First-principles data

Co2Lu3Mg3Y (Pm, no. 6) by AM05 (remark: doubtful: it includes the strain energy of another functional's geometry) => energy of mixing from Mg3Y4Co2 and Mg3Lu4Co2 in the P2/m structure 4.762 meV/atom
Nb3ReSe8 (Cm, no. 8), 2D form, 1 layer by r2SCAN+D3(BJ) => calculated band gap 0.21 eV
CoRhRu (I4mm, no. 107), neutral cobalt on the rhodium site, 27-atom cell, from the pure elements by PET-OMat-S (machine-learned potential) => formation energy 0.31 eV
monoclinic AlNbO4, (110) surface, 7.2 Å film by PET-OMAD-S (machine-learned potential) => surface energy 0.80 J/m2
Se8Sn2TaZr (P2/m, no. 10), 2D form, 2 layers by rVV10 (remark: doubtful: the cells may differ in a second way, such as a distortion that only some of them made, so their differences needn't come from the stated change) => density of states within about 0.2 eV of the Fermi level 0.181 states/eV per atom
cubic MoNiO6Sr2 by AM05 => formation energy -2.30 eV/atom [measured: MoNiO6Sr2 (I4/m): formation enthalpy -2418 kJ/mol (powder, 298.15 K, drop solution calorimetry)]
BiGaO3 (Pnma, no. 62), neutral gallium on the bismuth site, 40-atom cell by DFT (r2SCAN) => calculated widest gap near the Fermi level 3.046 eV, calculated gap between filled and empty levels 3.046 eV
LaMgRhSi2 (I-4m2, no. 119), (100) surface, 8.2 Å film by DFT (PBEsol) => density of states within about 0.2 eV of the Fermi level 0.671 states/eV per atom